Magnéli phase V₅O₉ by PBEsol -> atomic volume 9.8 Å3/atom [measured: volume 9.99 Å³/atom (diffraction)]
UB4 in P4/mbm by r2SCAN+D3 -> atomic volume 10.0 Å3/atom [measured: volume 9.97 Å³/atom (diffraction)]
C40 CrSi₂ by r2SCAN0 -> atomic volume 11.2 Å3/atom [measured: volume 12.02 Å³/atom (diffraction)]
antifluorite Li₂Te in Fm3̄m by PBE -> atomic volume 23.1 Å3/atom [measured: volume 22.93 Å³/atom (diffraction)]
cubic Mg₂Ge by optB88-vdW -> atomic volume 21.7 Å3/atom
AuBe5-type ZrNi₅ by r2SCAN+D4 -> atomic volume 12.2 Å3/atom
ZnAl2O4 spinel in Fd-3m by rev-vdW-DF2 -> atomic volume 9.6 Å3/atom [measured: volume 9.44 Å³/atom (diffraction)]
CaC2-type LuC₂ in I4/mmm by PBE+D3 -> atomic volume 12.5 Å3/atom
orthorhombic CaCl₂ in Pnnm by BLYP -> atomic volume 30.2 Å3/atom [measured: volume 28.09 Å³/atom (diffraction)]
hexagonal Ce₃Al by optB86b-vdW -> atomic volume 25.0 Å3/atom [measured: volume 29.27 Å³/atom (diffraction)]
orthorhombic TiPd martensite by rev-vdW-DF2 -> atomic volume 15.4 Å3/atom [measured: TiPd (Pm-3m): volume 16.08 Å³/atom (diffraction)]
ZnSc₂S₄ thiospinel by BEEF-vdW -> atomic volume 21.1 Å3/atom
FeOCl in Pmmn by PBE+D3 (remark: D3 may have made this false) -> atomic volume 16.3 Å3/atom [measured: volume 16.47 Å³/atom (diffraction)]
Li2WO3(TeO3) in P21/c by PBE+D3 -> atomic volume 12.1 Å3/atom [measured: volume 12.21 Å³/atom (293 K, diffraction)]
PtPb in P63/mmc by LAK -> atomic volume 24.6 Å3/atom [measured: volume 21.49 Å³/atom (diffraction)]
FeGe(OH)₆ in P1 by r2SCAN+D3 (remark: D3 may have made this false) -> atomic volume 7.4 Å3/atom
HoPt2 in Fd-3m by HSE06+D3 -> atomic volume 17.5 Å3/atom [measured: volume 18.23 Å³/atom (diffraction)]
Ti₃GeC₂ in P6₃/mmc by r2SCAN -> atomic volume 12.3 Å3/atom
δ-NaAsSe₂ by r2SCAN0 -> atomic volume 26.8 Å3/atom [measured: volume 26.13 Å³/atom (diffraction)]
NaBa₂Cu₃S₅ in C2/m by rVV10 -> atomic volume 21.8 Å3/atom [measured: volume 21.35 Å³/atom (293 K, diffraction)]
CsSmCdSe₃ in Cmcm by MS2 -> atomic volume 32.4 Å3/atom [measured: volume 31.66 Å³/atom (153 K, diffraction)]
cubic CsPbCl₃ by r2SCAN0 -> atomic volume 36.5 Å3/atom [measured: volume 35.22 Å³/atom (diffraction)]
scheelite-type CaMoO₄ in I4₁/a by PBE+D3 -> atomic volume 13.1 Å3/atom [measured: volume 12.99 Å³/atom (298 K, diffraction)]
vysotskite (PdS) in P4₂/m by r2SCAN+D4 -> atomic volume 17.5 Å3/atom [measured: volume 17.07 Å³/atom (diffraction)]
monoclinic SrAl₂O₄ by rev-vdW-DF2 -> atomic volume 13.8 Å3/atom [measured: volume 13.71 Å³/atom (diffraction)]
IrO2 in P42/mnm by LDA -> atomic volume 10.3 Å3/atom [measured: volume 10.68 Å³/atom (diffraction)]
RbSn₂Br₅ in I4/mcm by optB86b-vdW -> atomic volume 31.5 Å3/atom
NaAlGe in P4/nmm by BLYP -> atomic volume 22.7 Å3/atom [measured: volume 21.46 Å³/atom (diffraction)]
YNiGe₃ in Cmmm by r2SCANh -> atomic volume 17.7 Å3/atom
Ni3Sn-type Mg₀.₇₅Cd₀.₂₅ by AM05 -> atomic volume 21.3 Å3/atom
EuPO₄ in P2₁/c by vdW-DF3-opt2 -> atomic volume 12.0 Å3/atom [measured: volume 11.73 Å³/atom (diffraction)]
monoclinic GeP in C2/m by BEEF-vdW -> atomic volume 24.1 Å3/atom [measured: volume 20.75 Å³/atom (90 K, diffraction)]